{"formula": "vacancy-ordered double perovskite cesium tellurium iodide", "case": "at 2 GPa", "xc": "DFT (r2SCAN)", "lattice constant a [Å]": 11.42, "density [g/cm³]": 5.156, "mean distance to the nearest neighbour [Å]": 3.167, "shortest distance from Te to its first shell of neighbours [Å]": 2.919, "longest distance from Te to its first shell of neighbours [Å]": 2.919, "change in volume [%]": -11.63, "expt.": "Cs2TeI6 (Fm-3m) at ambient pressure: a = 11.589 Å (10 K, time-of-flight neutron powder diffraction); Cs2TeI6 (cubic, Fm-3m) at ambient pressure: density 4.7 g/cm³"}
{"formula": "SnSi3", "sg": "P-4m2", "xc": "DFT (r2SCAN)", "formation energy [eV per atom]": 0.13}